PET-OMAD-S (machine-learned potential) predicts that Ta2Zr2CN (space group P3m1) has a modulus of rigidity (Hill average) of 79.25 GPa, a Hill-averaged Young's modulus of 207.3 GPa, an elastic stiffness c11 of 325.5 GPa, an elastic stiffness c12 of 95.18 GPa, an elastic stiffness c13 of 112.6 GPa and an elastic stiffness c33 of 327.5 GPa.
LDA (VWN)+SOC predicts that CaZn2Sn (space group Fm-3m) has a computed bandgap energy of 0.00 eV.
DFT-PBEsol gives Ti6AlSn (space group P4/mmm) (remark: without LO-TO splitting) a maximum zone-center phonon frequency (no LO-TO splitting) of 303 1/cm.
DFT (r2SCAN) predicts that half-Heusler ErPdSb has a minimum optical phonon frequency ω_min at the Γ point (imaginary modes negative) of 135.8 1/cm.
PET-MAD-S 1.6 (machine-learned potential) predicts that LaPdPb2Si (space group I4mm) has a formation energy of -0.48 eV per atom.
hybrid DFT (HSE06) predicts that Hg7Cu (space group Fmmm) has a N(E) within ~0.2 eV of EF of 0.354 states/eV per atom.
DFT (r2SCAN) gives ordered Sr0.5Ca0.5Al2O4 (space group Pm) an average distance from Ca to its 7 nearest neighbors of 2.470 angstrom and an average distance from Sr to its 7 nearest neighbors of 2.499 angstrom.
DFT-PBEsol gives Al2InB2As5 (space group Cm) a formation energy of -0.05 eV per atom.
HSEsol predicts that Cs2BiSbN2 (space group Cm) has a volume of 37.0 Å³ per atom.
r²SCAN+rVV10 predicts that Be4Se3O (space group P-43m) has a volume of 14.0 Å³ per atom.
hybrid DFT (HSE06) gives NaSnAs (space group P3m1) a formation energy of -0.36 eV per atom.
DD-PBE0 predicts that Ag2CdSiS4 (space group Pmn2_1) (biaxial ε∥ = +2.4%, (010) plane) has a computed bandgap energy of 2.29 eV. Experimentally, unstrained Ag2CdSiS4 (Pmn21) has a band gap of 2.56 eV (powder, diffuse reflectance).
hybrid DFT (HSE06) predicts that Cu5In (space group C2/m) (biaxial ε∥ = +1.5%, (001) plane) has a volume of 13.8 Å³ per atom.
DFT (LDA) predicts that Ca3Cu2 (space group P-3m1) has a N(E) within ~0.2 eV of EF of 0.859 states/eV per atom.
DFT (r2SCAN) predicts that RbPbIrH6 (space group P3m1) has an electron effective mass m* of 0.79 m₀.
DFT (r2SCAN) gives ordered Rb0.5K0.5LiSe (space group P4mm) (under biaxial strain of +3% in the (110) plane, other dimensions fixed) a strain energy of 7.838 meV per atom and a mean biaxial stress (tension positive) of 1.492 GPa.
DFT-PBEsol gives Li3NbO4 (space group I4/mmm) (biaxial ε∥ = +1.5%, (110) plane) a volume of 9.1 Å³ per atom. Measurements on unstrained Li3NbO4 (C2/m) find a volume of 9.48 Å³/atom (300 K, diffraction).
PET-OMat-S (machine-learned potential) gives Pb2LaS3 (space group P-3m1) a formation energy of -1.04 eV per atom.
r²SCAN+D3(BJ) gives HfZrTiS6 (space group P312) a hole conductivity effective mass (directional harmonic mean) of 0.686 m₀.
hybrid DFT (HSE06) predicts that CaCu2As2 (space group P-3m1) has a N(E) within ~0.2 eV of EF of 0.403 states/eV per atom.
hybrid DFT (HSE06) gives inverse Heusler Mn2CoSi a magnetic moment of 2.25 Bohr magnetons per atom.
hybrid DFT (HSE06) predicts that TiIrCu (space group Cmcm) (cell parameters taken from ZrIrCu) has a computed bandgap energy of 0.00 eV.
RPA@r²SCAN gives SrCdO2 (space group P4/mmm) a formation energy of -1.95 eV per atom.
hybrid DFT (HSE06) predicts that AgBi2PO6 (space group P2/m) has a ρ_calc of 7.726 g/cm3, an average nearest-neighbor distance of 2.075 angstrom, a lattice parameter a of 3.929 angstrom, a lattice parameter b of 5.399 angstrom, a unit-cell edge length c of 6.647 angstrom and a conventional unit cell angle β of 95.66 degrees.